{"formula": "La2YCu3O6", "sg": "C2/m, no. 12", "case": "+1.5% biaxial strain in the (001) plane", "xc": "DFT (PBEsol)", "theoretical smallest direct gap [eV]": 2.458}
{"formula": "FeCoNi", "sg": "Amm2, no. 38", "xc": "r2SCAN meta-GGA", "remark": "doubtful: it includes the strain energy of another functional's geometry", "energy of formation [eV/atom]": -0.05}
{"formula": "NbWAl6", "sg": "Cmmm, no. 65", "xc": "OFR2", "density of states within about 0.4 eV of the Fermi level [states/eV per atom]": 0.347}
{"formula": "ordered Cs0.5Rb0.5O", "sg": "Aem2, no. 39", "case": "C2 order with 50% unlike pairs", "xc": "HSE06 hybrid DFT", "volume [Å³/atom]": 24.5}
{"formula": "W2FeB2", "sg": "P4/mbm, no. 127", "case": "+1.5% uniaxial strain along [001], other dimensions held", "xc": "mBEEF", "density of states within about 0.2 eV of the Fermi level [states/eV per atom]": 0.409, "spin polarisation near the Fermi level [%]": -16.57, "largest spin moment on one atom [μB]": 1.889}
{"formula": "Cu2Al5", "sg": "I4/mmm, no. 139", "xc": "v2-sregTM", "density of states within about 0.2 eV of the Fermi level [states/eV per atom]": 0.368}
{"formula": "Mg2Hg4SSe5", "sg": "P3m1, no. 156", "case": "-3% biaxial strain in the (0001) plane", "xc": "r2SCAN meta-GGA", "strain normal to the (0001) plane [%]": 2.734}
{"formula": "Sr2Cu2MgO2Se2", "sg": "I4/mmm, no. 139", "xc": "r2SCAN meta-GGA", "volume [Å³/atom]": 16.8}
{"formula": "Nb2RuIrO8", "sg": "Imm2, no. 44", "case": "+1.5% biaxial strain in the (001) plane", "xc": "DFT (PBEsol)", "net moment [μB/atom]": 0.08}
{"formula": "Ag2CoSiTe4", "sg": "I-42m, no. 121", "case": "+2.4% biaxial strain in the (001) plane", "xc": "mBEEF", "net moment [μB/atom]": 0.37}
{"formula": "rock-salt HgS", "sg": "Fm-3m", "xc": "rev-vdW-DF2", "volume [Å³/atom]": 21.2, "experimental value": "HgS (F-43m): volume = 25.05 Å³/atom (diffraction)"}
{"formula": "FePt2Ge", "sg": "Fm-3m", "xc": "r2SCAN meta-GGA", "density of states within about 0.2 eV of the Fermi level [states/eV per atom]": 0.685, "mean Fermi velocity [10⁵ m/s]": 4.951, "spin polarisation near the Fermi level [%]": -27.63, "largest spin moment on one atom [μB]": 3.267}
{"formula": "SnMo3Se2Te6", "sg": "P3m1", "xc": "rev-vdW-DF2", "theoretical band gap [eV]": 0.00}
{"formula": "epsilon-Cu3Sn", "sg": "Pmmn, no. 59", "xc": "r2SCAN meta-GGA", "density of states within about 0.2 eV of the Fermi level [states/eV per atom]": 0.256}
{"formula": "PbSiAs2", "sg": "I-42d, no. 122", "xc": "AM05", "density of states within about 0.2 eV of the Fermi level [states/eV per atom]": 0.039}
{"formula": "TiSn2Pt2Te10", "sg": "P3m1", "xc": "mBEEF", "density of states within about 0.4 eV of the Fermi level [states/eV per atom]": 0.436}